First-principles data

formula & space group & case & functional & result & observed \\
\hline
tetragonal Ca1 Ga4 & I4/mmm & - & r²SCAN & a-axis lattice constant 4.318 Å & a = 4.365, c = 10.65 Å (BaAl4 type) \\
anti-CdCl2-type Y2C(10-11) slab & - & 12.2 Å thick layer & MS-B86bl & vacuum work function 2.70 eV & Y2C (R-3m): work function 2.9 eV (polycrystal, photoelectron spectroscopy) \\
K4Li3AgSe4 & I-42m & - & vdW-DF & mean atomic volume 26.5 Å3/atom & - \\
tetragonal Ca1 Pt2 Si1 Zn1 & P4/nmm & neutral vacant Ca site (Va(Ca)), 30 atoms per supercell & SOGGA & density of states N(E) averaged over approximately EF ± 0.4 eV 0.446 states/eV per atom & - \\